First-principles data

Within PET-OMAD-S (machine-learned potential), Ag2CuIn (P3m1) is found to have a V/N of 17.2 Å³/atom.
Within PBEsol, In2GaAlO6 (Cm) is found to have a V/N of 11.4 Å³/atom.
Within r2SCAN+rVV10+SOC, tungsten dioxide (P6$_3$/mmc) is found to have a V/N of 11.3 Å³/atom. Experiment gives WO2 (P21/c) a volume of 11.09 Å³/atom (diffraction).
WMo$_2$ (Fmmm) (biaxially strained by +2% in the (100) plane) was studied in EAM (force field), where its V/N equals 16.2 Å³/atom.
Within MACE-MPA-0 (machine-learned potential), Sr$_2$ZrTiO$_6$ (Pmm2) is found to have a V/N of 13.8 Å³/atom.
copper indium oxide (P4mm) was studied in MACE-MPA-0 (machine-learned potential), where its V/N equals 13.4 Å³/atom. Experiment gives CuInO2 (R-3m) a volume of 13.60 Å³/atom (diffraction).
Within rVV10, spinel magnesium indium oxide (Fd-3m) is found to have a V/N of 13.3 Å³/atom.
Within PBEsol, gallium(III) selenide (P6$_1$22) (at 6 GPa) is found to have a V/N of 21.6 Å³/atom. In experiments on Ga2Se3 (Cc) at ambient pressure, the volume is 24.56 Å³/atom (diffraction).
Within PET-OMat-S (machine-learned potential), AlCu3 (Pmm2) is found to have a V/N of 12.5 Å³/atom.
Within PBEsol, Al6NP2As3 (P3m1) is found to have a V/N of 19.8 Å³/atom.
Within r2SCAN+D3(BJ), Pt$_2$Se$_3$Te (P-3m1) (biaxially strained by +1% in the (0001) plane) is found to have a V/N of 21.6 Å³/atom.
Gd$_2$SeO (R-3m) was studied in SevenNet-l3i5 (machine-learned potential), where its V/N equals 19.5 Å³/atom.